DFT results

formula, symmetry, system, observed, functional, remark, result
triclinic Sc2SnSe5, P-1, -, -, r²SCAN+D3(BJ), -, E_f -1.25 eV per atom
trigonal SnPb3CGe3, P3m1, -, -, r2SCAN, -, E_f 0.62 eV per atom
tetragonal MgLaPtGe2, I-4m2, -, -, r2SCAN, -, density of electronic states g(E) within roughly 0.2 eV on either side of the Fermi level 0.255 states/eV per atom; Voigt–Reuss–Hill shear modulus 57.16 GPa; Hill-averaged Young's modulus 144.0 GPa; elastic stiffness coefficient c11 168.0 GPa; elastic stiffness coefficient c12 59.67 GPa; elastic stiffness coefficient c13 68.30 GPa
trigonal In2AlP2As, P-3m1, -, -, PET-OMat-S (machine-learned potential), -, Voigt–Reuss–Hill shear modulus 29.71 GPa; Hill-averaged Young's modulus 78.57 GPa; elastic stiffness coefficient c11 123.8 GPa; elastic stiffness coefficient c12 55.90 GPa; elastic stiffness coefficient c13 49.73 GPa; elastic stiffness coefficient c33 107.8 GPa
cubic K2SiH6, Fm-3m, -, a = 7.843 Å (powder X-ray diffraction), r2SCAN, -, D_calc 1.605 g/cm3; average nearest-neighbour interatomic distance 1.860 angstrom; lattice parameter along the a axis 7.747 angstrom; average K-site bond length (12 nearest neighbors) 2.759 angstrom
orthorhombic ZrVW, Imma, -, -, PET-OMAD-S (machine-learned potential), -, highest zone-center phonon frequency of the computed cell 319.1 cm⁻¹
orthorhombic CaAlGaSe4, Ama2, -, -, MACE-MPA-0 (machine-learned potential), -, Voigt–Reuss–Hill shear modulus 15.17 GPa; Hill-averaged Young's modulus 39.73 GPa; Hill-averaged Poisson ratio 0.310; longitudinal wave velocity of the polycrystalline aggregate 3.667 km s⁻¹; transverse wave speed cT in a polycrystalline solid 1.925 km s⁻¹; Debye characteristic temperature from elastic data 215.7 K
TaCuGa2, P4/mmm, -, -, WC, -, density of electronic states g(E) within roughly 0.2 eV on either side of the Fermi level 0.222 states/eV per atom; Fermi velocity averaged over the Fermi surface 7.513 10⁵ m/s
tetragonal ordered MoGe0.5Si1.5, P4/nmm, -, -, PET-OMAD-S (machine-learned potential), -, Voigt–Reuss–Hill shear modulus 150.2 GPa; Hill-averaged Young's modulus 358.3 GPa; elastic stiffness coefficient c11 402.3 GPa; elastic stiffness coefficient c12 64.67 GPa; elastic stiffness coefficient c13 93.80 GPa; elastic stiffness coefficient c33 445.0 GPa
β-MoGe2, I4/mmm, +1.6% uniaxial strain along [001], -, PBEsol, without LO-TO splitting, highest-frequency Γ mode without LO–TO splitting 257 cm⁻¹
SrTeSO6, R3, -, -, LDA, -, E_f -1.65 eV per atom
orthorhombic AuAlS2, Ibam, -, -, rev-vdW-DF2, -, K0 30 GPa